Simulation summary

According to r²SCAN, Cr5N6 (P63/mcm) has a B_0 of 254 GPa.
According to r²SCAN, L12 Cu3Au (Pm-3m) has a B_0 of 161 GPa. In the lab, it shows a bulk modulus of 152 GPa.
At the r²SCAN level, Fe2Ga (Pnma) shows a B_0 of 154 GPa.
At the r²SCAN level, Y3Zr2Sn2Sb (I4/mmm) shows a B_0 of 71 GPa.